DFT (LDA) predicts that K2PbF6 [Fm-3m] has a calculated minimum direct band gap of 3.540 eV.
DFT-PBEsol predicts that Cd2SeTe [P-4m2] (-1.6% biaxial strain in the (001) plane) has a calculated minimum direct band gap of 0.365 eV.
GW (G₀W₀@PBE) gives ordered BaZr0.5Ti0.5O3 [Fm-3m] (pressure: 10 GPa) a calculated minimum direct band gap of 3.868 eV.
DFT-r2SCAN predicts that ordered Ge0.5Si0.5O2 [Cmmm] (+1.6% isotropic strain within the (001) plane) has a calculated minimum direct band gap of 3.662 eV.
DFT-PBE predicts that Ge6SSe3Te2 [Cm] has a calculated minimum direct band gap of 0.315 eV.
DFT-PBE predicts that 8H-ZnS has a calculated minimum direct band gap of 2.209 eV. As measured, ZnS (P63mc) has a band gap of 3.83 eV (8H).
DFT-HSE06 gives 4H-SiC [P63mc] (pressure: 2 GPa) a calculated minimum direct band gap of 4.430 eV. Experimentally, SiC (3C, F-43m) at ambient pressure has a smallest direct gap of 6.0 eV (298 K).
RPBE predicts that BaSnO3 [Cmmm] (in the unit cell of PbSnO3) has a calculated minimum direct band gap of 1.167 eV. As measured, unstrained BaSnO3 (cubic perovskite, Pm-3m) has a smallest direct gap of 3.1 eV (single crystal, optical transmission).
HSE06@PBE predicts that Cs2RbI3 [I4/mmm] has a calculated minimum direct band gap of 4.861 eV.
HSE06@PBE gives CHfSiO6 [P1] (+2% isotropic strain within the (100) plane) a calculated minimum direct band gap of 6.685 eV.
HSE06@PBE gives Ga3Al2B3N8 [Pmm2] a calculated minimum direct band gap of 3.084 eV.
DFT-r2SCAN gives LuAlO3 [Imma] a calculated minimum direct band gap of 5.175 eV.
GW (G₀W₀@PBE) predicts that ordered Zr0.75Hf0.25O2 [P-4m2] has a calculated minimum direct band gap of 5.729 eV.
DFT-HSE06 predicts that In2GaAs3 [P3m1] (in the unit cell of In2GaP3) has a calculated minimum direct band gap of 0.788 eV.
HSEsol predicts that ordered Ba0.5Sr0.5HfO3 [Amm2] has a calculated minimum direct band gap of 5.406 eV.
DFT-PBE predicts that rock-salt MgS [Fm-3m] (+1.5% biaxial strain in the (001) plane) has a calculated minimum direct band gap of 3.422 eV.
PBE+D3(BJ) gives GaB2P3 [Cmc21] a calculated minimum direct band gap of 0.501 eV.
DFT-PBEsol gives Sn3N4 [I-43d] a calculated minimum direct band gap of 0.297 eV. Experiment gives Sn3N4 (Fd-3m) a band gap of 1.6 eV (powder, soft X-ray absorption and emission spectroscopy).
DFT-PBE predicts that ordered Mg0.5Zn0.5O [P4/mmm] ([100] axis strained uniaxially by +2%) has a calculated minimum direct band gap of 3.030 eV. Measurements on Mg0.5Zn0.5O (alloy, P63mc) find a band gap of 4.5 eV (film).
DFT-PBE gives ScAgZr2O6 [I-42m] a calculated minimum direct band gap of 2.154 eV.
HSE06@PBE predicts that Rb4PtPdF12 [R-3m] (pressure: 3 GPa) has a calculated minimum direct band gap of 3.752 eV.
DFT (LDA) gives Sc3CuS3Te2 [P-62m] a calculated minimum direct band gap of 1.151 eV.
revPBE predicts that YNbO4 [P-4m2] has a calculated minimum direct band gap of 2.169 eV. Experimentally, YNbO4 (C2/c) has a band gap of 4.1 eV.
HSE06@PBE predicts that ZrSiC2 [P3m1] has a calculated minimum direct band gap of 1.407 eV.
HSE06@PBE predicts that a two-dimensional (2D) nanosheet of Sn2GeCdO4 (in the unit cell of Sn2GeZnO4) has a calculated minimum direct band gap of 2.034 eV.
HSE06@PBE predicts that ordered MoS1.5Se0.5 [P21/m] (+2.4% (001) biaxial strain, out-of-plane dimension fixed) has a calculated minimum direct band gap of 1.756 eV.
DFT (LDA) predicts that elpasolite Cs2LiLaCl6 (+2.25% shear, axes [001] and [110]) has a calculated minimum direct band gap of 4.811 eV.
HSE06@PBE gives Cs3BrI2 [C2/m] a calculated minimum direct band gap of 4.998 eV.
TPSS predicts that ScInAl2O6 [R3] (+1% isotropic strain within the (11-20) plane) has a calculated minimum direct band gap of 3.682 eV.
HSE06@PBE gives CaHfTa2O8 [P2] ([001] axis strained uniaxially by -0.8%) a calculated minimum direct band gap of 5.977 eV.
DFT-PBEsol predicts that W2TeMoO12 [Pmmm] has a calculated minimum direct band gap of 0.298 eV.
B3LYP predicts that rock-salt BaS [Fm-3m] ([110] axis strained uniaxially by +1%) has a calculated minimum direct band gap of 3.746 eV. Measurements on unstrained BaS (NaCl type, Fm-3m) find a smallest direct gap of 3.94 eV (single crystal, 2 K, direct gap at X point).